Computed values

Compound, Symmetry, Case, Functional, Remark, Calculated E_gap [eV], experiment
(100)-oriented ZrTiO₄ surface, "Pmma, #51", d_slab = 7.8 Å, r2SCAN0, -, 5.09, "bulk ZrTiO4 (alloy, Pbcn): band gap = 3.65 eV (diffuse reflectance at room temperature)"
InCr₃O₄Cl₄, "Pmm2, #25", "2D sheet, layer count 1", rVV10, -, 0.98, -
(100)-oriented AlNO₄ surface, "P2₁, #4", d_slab = 3.9 Å, DFT-LDA, -, 5.04, -
Ge₄SSeTe₂, "Pm, #6", -, HSE06@PBE, -, 0.33, -
(112̄0)-oriented CdZnS₂ surface, "P3m1, #156", d_slab = 3.9 Å, DFT-LDA, -, 2.68, -
Hf₄Zr₂Ni₃Pt₃Ge₆, "Pmm2, #25", -, r²SCAN, -, 0.47, -
Ga₄As₃P, "P4̄3m, #215", -, HSE06@PBE, -, 1.21, "Ga4As3P (alloy, F-43m): band gap = 1.72 eV (film, photoluminescence)"
Al2PSb, R3m, -, GGA-PBE, -, 0.42, -
GeTe, Ibam, "sheet, 1 layer", DFT-LDA, doubtful: the gap is so narrow that the bands may be crossed or inverted, 0.05, "bulk GeTe (amorphous): optical gap = 0.7 eV (298 K, Tauc extrapolation, optical absorption)"
(010)-oriented CrB-type YGe surface, -, d_slab = 16.1 Å, PW91, -, 0.00, "bulk YGe (Cmcm): band gap = 0 eV (metallic, no gap)"
CdCl₂, "R3̄m, #166", "2D sheet, 4L", HSE06@PBE, -, 4.86, "bulk CdCl2 (R-3m): band gap = 6.4 eV (single crystal, near-normal-incidence reflectance)"
HfZrSn₂Se₈, "C2/m, #12", -, GGA-PBEsol, -, 0.00, -
cubic ZnSe, -, -, PBE+U, -, 1.44, band gap = 2.7 eV (p-type)
ZrO₂, "Pnma, #62", -, HSEsol, -, 5.89, ZrO2 (P21/c): band gap = 5.5 eV
zinc-blende SiGe, -, -, WC, -, 0.47, "Si0.5Ge0.5 (alloy, amorphous): optical gap = 1.45 eV (film, hydrogenated a-Si,Ge:H, about 50 at.% Ge, glow discharge, Tauc plot)"
RbAlO2, Pna21, -, HSE06@PBE, -, 5.37, -